First-principles data

trigonal Pb3SnCd2Te6 (lead tin cadmium telluride) (space group P-3m1) (0% unlike-species pairs, P-3m1 ordering) was studied in PBEsol, where its volume equals 30.8 Å³ per atom. Within PBEsol, Co2IrNi (space group P4/mmm) is found to have a volume of 11.4 Å³ per atom. Within PET-OMat-S (machine-learned potential), trigonal SrCoPdO6 (strontium cobalt palladium oxide) (space group P-31m) (-2% axial strain in the [0001] direction) is found to have a volume of 13.2 Å³ per atom. Ta4Ir (space group I4/m) was studied in HSE06, where its volume equals 17.1 Å³ per atom. GeSiO4 (space group Fdd2) was studied in rigid-ion Morse (force field), where its volume equals 15.4 Å³ per atom. Within PBEsol, hexagonal TiMoCo6 intermetallic (space group P-6m2) (P = 4 GPa) is found to have a volume of 10.8 Å³ per atom. Within Stillinger-Weber (force field), trigonal Cd3HgSe3Te (space group P3m1) is found to have a volume of 29.1 Å³ per atom. hexagonal Ca3PdGa3Ge2 (calcium palladium gallium germanide) (space group P-62m) (under biaxial strain of +3% in the (0001) plane) was studied in PET-OMAD-S (machine-learned potential), where its volume equals 20.5 Å³ per atom. Within MACE-MPA-0 (machine-learned potential), tetragonal GePRh2Y (space group I4mm) is found to have a volume of 16.6 Å³ per atom. Within LDA, tetragonal GeMoN4Na2 (space group I-4) is found to have a volume of 13.7 Å³ per atom. Ni5LiP (space group P4/mmm) was studied in HSE06 (remark: doubtful: the cells may be in different spin or electronic states, so their differences needn't come from the stated change), where its volume equals 11.2 Å³ per atom. orthorhombic silver indium telluride (space group Pca2_1) was studied in PBEsol, where its volume equals 33.2 Å³ per atom. Experiment gives AgInTe2 (I-42d) a volume of 33.02 Å³/atom (diffraction).